Calculated properties

Crystal; Symmetry; Theory; Result; expt.
Pb₃(AsO₄)₂ (lead orthoarsenate); R3̄m, rhombohedral; r²SCAN; volume per atom 14 Å3/atom; Pb3(AsO4)2 (P21/c): volume = 15.04 Å³/atom (diffraction)
LiHC2O2; P-1; r²SCAN; "C45 -2.9 GPa; C46 7.0 GPa; C56 1.6 GPa"; -
PtLaPO; P4/nmm, tetragonal; r²SCAN; "bandwidth of hyperbolic dispersion 1.46 eV; ⟨ε2^inter⟩ (800–2500 nm) 4.5"; -
Ni₆Nd₃Si₂; Im3̄m, cubic; r²SCAN; electronic DOS at the Fermi energy 0.38 per eV per atom; -
C₉H₁₀N₄O₂; P1̄, triclinic; r2SCAN+rVV10; "n(N 2p) per atom summed over filled states 3.1; occupied N 2p band centre relative to the VBM -4.66 eV"; -
C₃₂H₁₆F₁₂N₆O₄S₈Zn; P1̄, triclinic; r2SCAN+rVV10; volume per atom 12 Å3/atom; -
YRh2Ga3; Cmcm; r²SCAN; "bandwidth of hyperbolic dispersion 0.00 eV; ⟨ε2^inter⟩ (800–2500 nm) 34"; -
TlBeF3; Pnma; r²SCAN; "DOS effective mass md* of the conduction band 1.1 m_0; electron effective density of states (Nc) at 300 K 2.8e+19 cm^-3; energy separation between the two lowest conduction bands 0.00 eV; mh* 5.5 m_0; valence-band density-of-states effective mass 17 m_0; valence band effective density of states Nv at 300 K 1.8e+21 cm^-3"; -
PuCr₂Na₃S₆; C2/m, monoclinic; r²SCAN; "absolute difference between majority- and minority-spin VBM energies 1.56 eV; E_CBM(opposite spin) − E_CBM 0.67 eV"; -
LuMnO₃ (lutetium manganite); Pnma, orthorhombic; r2SCAN+U; "DOS effective mass md* of the conduction band 1.8 m_0; electron effective density of states (Nc) at 300 K 6.1e+19 cm^-3; energy separation to the next conduction band of the same spin 0.33 eV; energy separation to the opposite-spin conduction band minimum 1.94 eV; mh* 2.5 m_0; valence-band density-of-states effective mass 2.7 m_0"; -
Rb₂Cs₃Cl₃F₂; I4/mmm, tetragonal; r2SCAN+rVV10; computed min. direct gap 5.08 eV; -
CoCrTi₂; Fm3̄m, cubic; r²SCAN; "μ_0M_s 0.50 T; degree of spin polarisation at the Fermi energy -32 %"; -
Ag₅BrCl₅; C2/m, monoclinic; r²SCAN; "σ_abs/V for a small spherical nanoparticle in water at λ = 400–700 nm 0.88 μm²/μm³; σ_abs/V for a small spherical nanoparticle in water at λ = 700–1350 nm 21 μm²/μm³"; -
GaZnMg₂Ba; I4mm, tetragonal; r²SCAN; "shear modulus μ 22.9 GPa; Young's modulus E 57.3 GPa; Poisson coefficient 0.25; mass density 4.12 g cm⁻³; hydrostatic bulk modulus 37.9 GPa; universal elastic anisotropy index 0.55"; -
SrAu4Bi; F-43m; r²SCAN; "unscreened Drude plasma frequency ħω_p 3.80 eV; energy of the lowest plasmon mode 9.54 eV; interband absorption edge 0.31 eV; solar absorptance at zero transmittance 45 %; daylight transmittance of a 10 nm film 18 %; ⟨ε2^inter⟩ (800–2500 nm) 21"; -
YMg3Zn; P21/m; r²SCAN; "shear modulus μ 25.2 GPa; Young's modulus E 64.3 GPa; Poisson coefficient 0.28; mass density 3.28 g cm⁻³; hydrostatic bulk modulus 47.9 GPa; universal elastic anisotropy index 5.4"; -